Compound, Space group, Functional, Energy of formation [eV per atom], expt.
Cu4NiRh2SnO8, "P2/m, No. 10", r2SCAN+U, -1.1, -
cupric oxide, "P2/m, No. 10", r2SCAN+U, -0.8, "CuO (tenorite, C2/c): formation enthalpy = -157.3 kJ/mol (298 K)"
NaBa3Hf2Nb2O12, P-4m2, r²SCAN, -3.3, -
AgGaSi2As4, "I-4, No. 82", r²SCAN, -0.1, -
WBO3, "R-3c, No. 167", r2SCAN+U, -2.2, -
aluminum arsenide, "P42/mnm, No. 136", r2SCAN+rVV10, -0.5, AlAs (F-43m): formation enthalpy = -27.8 kcal/mol (298 K)
boron oxide, "Cc, No. 9", r²SCAN, -2.4, "B2O3 (phase not stated): formation enthalpy = -1271.9 kJ/mol (single crystal, 298.15 K, fluorine combustion calorimetry)"
(OF2)(CF4), "Cmc21, No. 36", HSE06+D3, -1.2, -
MgNiPd2O6, "Cmmm, No. 65", r2SCAN+U, -1.2, -
Li2Sc2O, "Fd-3m, No. 227", r2SCAN+rVV10, -1.1, -
Li5Al10Nb3V2N20, "P21, No. 4", SCAN, -1.4, -
Cu2Se, P21/c, r2SCAN+rVV10, -0.1, "formation enthalpy = -65.7 kJ/mol, or -0.227 eV/atom (powder, 298.15 K, EMF)"